We ran HSE06 on Rb<sub>2</sub>ZnGeSe<sub>4</sub> (I-42m) and found that its a-axis lattice constant is 8.359 Å, its unit-cell edge length c is 6.659 Å, its calculated density is 4.460 g/cm³ and its mean nearest-neighbour (NN) spacing is 2.634 Å.

We ran rev-vdW-DF2 on C<sub>6</sub>H<sub>2</sub>B<sub>2</sub>F<sub>2</sub>Se<sub>4</sub> (P-1) and found that its electron effective mass m* is 1.21 m_e.

When HfMgTi2Bi2 (I4mm) is calculated with vdW-DF-C09, the volume is 22.2 Å3/atom.

We ran r2SCAN on Ba<sub>2</sub>SiTeSe<sub>3</sub> (P2<sub>1</sub>/m) and found that its computed energy band gap is 2.26 eV.

When Mo<sub>2</sub>CrMn (Fm-3m) is calculated with WC, the density of states within about 0.2 eV of the Fermi energy is 1.028 states/eV per atom and the mean carrier speed at the Fermi energy is 3.162 10⁵ m/s.

We ran HSE06 on CdZrCu4 (F-43m) (remark: doubtful: it includes the strain energy of another functional's geometry) and found that its ΔH<sub>f</sub> is -0.14 eV per atom.

When In<sub>2</sub>AgSb (Amm2) (in the In<sub>2</sub>AuSb lattice) is calculated with PBEsol, the computed energy band gap is 0.00 eV.

We ran r2SCAN on InTi4NiSe8 (F-43m) (remark: doubtful) and found that its ΔH<sub>f</sub> is -1.11 eV per atom.

Experiment gives MnCoSi (Pnma) an ordered moment of 2.6 μB (for Mn, 4.2 K, neutron diffraction). When orthorhombic MnCoSi (Pnma) is calculated with LAK, the density of states within about 0.4 eV of the Fermi energy is 0.247 states/eV per atom, the spin polarisation near the Fermi level is 16.64 % and the max. atomic spin moment m<sub>s</sub> is 3.464 μ_B.

We ran MS-B86bl on Sc3NiZn2 (P-3m1) (on the lattice of Sc3PtZn2) and found that its density of states within about 0.2 eV of the Fermi energy is 0.684 states/eV per atom.

When TaVS<sub>5</sub> (P-1) is calculated with HSE06, the computed energy band gap is 0.00 eV.

In the lab, unstrained LuCoGa5 (HoCoGa5-type tetragonal, P4/mmm) shows a = 4.184, c = 6.718 Å (single crystal). We ran r2SCAN on LuCoGa<sub>5</sub> (P4/mmm) (uniaxial strain ∥ [110]: -0.8%) and found that its a-axis lattice constant is 4.136 Å, its unit-cell edge length c is 6.684 Å, its calculated density is 8.463 g/cm³, its mean nearest-neighbour (NN) spacing is 2.567 Å, its shortest Ga nearest-neighbour distance is 2.430 Å and its longest Ga bond length in the first coordination shell is 2.940 Å.